First-principles data

We ran GGA-PBEsol on ScInO3 (R3c) (+1% biaxial strain in the (10-10) plane) and found that its cell volume per atom is 12.3 Å³ per atom.

We ran GGA-PBEsol on ScLaBiFeO$_6$ (R3) and found that its largest local spin magnetic moment μ$_{spin}$ is 3.932 μ_B.

We ran SevenNet-l3i5 (machine-learned potential) on cubic double perovskite barium yttrium niobate and found that its lowest q = 0 optical phonon frequency ν$_{opt}$ (minus sign if imaginary) is -83.79 cm⁻¹.

When LiNa2CuSe2 (P-6m2) is calculated with DFT-LDA (remark: doubtful: it includes the strain energy of another functional's geometry), the ΔE$_f$ is -0.87 eV per atom.

When MgZn2O3 (P3m1) is calculated with DFT-LDA, the cell volume per atom is 11.4 Å³ per atom.

When ReSSe (P63mc) is calculated with PBE+D3(BJ), the cell volume per atom is 17.8 Å³ per atom.

We ran GGA-PBE on Zr$_2$SnPtS$_8$ (C2/m) (biaxial ε$_∥$ = -1.2%, (100) plane) and found that its lattice parameter along the a axis is 12.33 Å, its unit cell dimension b is 7.282 Å, its length of lattice vector c is 7.257 Å, its D$_{calc}$ is 4.538 g/cc, its average nearest-neighbor distance is 2.477 Å and its shortest Sn nearest-neighbour distance is 2.552 Å.

We ran GGA-PBEsol on Cd$_2$LaTaN$_4$ (I-4m2) (under an applied pressure of 3 GPa) and found that its cell volume per atom is 13.7 Å³ per atom.

We ran r²SCAN+D3(BJ) on Se$_3$Cl$_2$ (P2$_1$/c) (under uniaxial strain of +1.2% in the [100] direction) and found that its cell volume per atom is 26.4 Å³ per atom.

When PtPdSi2 (Pmn21) (+0.8% biaxial strain in the (100) plane) is calculated with GGA-PBE, the average DOS within approximately ±0.2 eV of the Fermi level is 0.256 states/eV per atom, the ΔE vs. the undeformed cell is 1.288 meV per atom and the mean in-plane stress σ$_∥$ (positive = tensile) is 1.422 GPa.

We ran GGA-PBE on MgBeTe$_4$ (P2$_1$/c) and found that its lattice parameter along the a axis is 6.782 Å, its unit cell dimension b is 6.842 Å, its length of lattice vector c is 6.830 Å, its D$_{calc}$ is 5.698 g/cc, its average nearest-neighbor distance is 2.723 Å and its β (conventional cell) is 90.10 degrees.

We ran GGA-PBEsol on M'-yttrium orthotantalate (uniaxial [010] strain of +2%, laterally clamped) and found that its hole conductivity effective mass (directional harmonic mean) is 2.529 mₑ.

When Ti2AlC MAX phase (P63/mmc) is calculated with r²SCAN, the cell volume per atom is 13.9 Å³ per atom.

We ran SCAN on rhombohedral BaTiO3 (R3m) and found that its calculated E$_{gap}$ is 2.96 eV. Experimentally, BaTiO3 (phase not stated) has a band gap of 3.41 eV (polycrystal, thermal gap extrapolated to 0 K from high-temperature redox enthalpies, high-temperature equilibrium conductivity).

We ran DFT-LDA on NbMoS4 (Cm) (on the lattice of NbMoSe4) and found that its calculated E$_{gap}$ is 0.00 eV.

When NbRe$_5$ (Cmmm) is calculated with PET-OMAD-S (machine-learned potential) (remark: without LO-TO splitting), the top zone-centre optical mode is 224 cm⁻¹.

We ran GW (G0W0@LDA) on rock-salt yttrium mononitride and found that its calculated E$_{gap}$ is 0.84 eV. Experimentally, it has a band gap of 1.5 eV.

When SnSiO4 (Cmmm) is calculated with GGA-PBEsol, the calculated E$_{gap}$ is 2.14 eV.

We ran r²SCAN on Li4Mn3O6F (C2/m) and found that its largest local spin magnetic moment μ$_{spin}$ is 3.790 μ_B.

When a two-dimensional crystal of SnSSe (-1.5% in-plane uniaxial strain perpendicular to the shortest lattice vector) is calculated with PBEsol+D3(BJ) (remark: doubtful), the valence band maximum below the vacuum level is 6.30 eV.

When 2H-SiC (P63mc) (+2% biaxial strain in the (0001) plane) is calculated with GGA-PBEsol, the calculated lowest direct bandgap is 3.586 eV. In the lab, unstrained SiC (3C, F-43m) shows a smallest direct gap of 6.0 eV (298 K).

We ran r²SCAN+rVV10 on PtSn$_3$S$_7$Se (P3m1) and found that its ΔE$_f$ is -0.53 eV per atom.

When B$_2$NAs (Pmm2) (lattice fixed to that of B$_2$NP) is calculated with PBE+D3(BJ), the average nearest-neighbor distance is 1.542 Å and the average As-site bond length (3 nearest neighbors) is 1.845 Å.

When LaTaO4 (Cmc21) is calculated with GGA-PBE, the cell volume per atom is 13.9 Å³ per atom. When LaTaO4 (Cmc21) is measured, the volume is 13.61 Å³/atom (diffraction).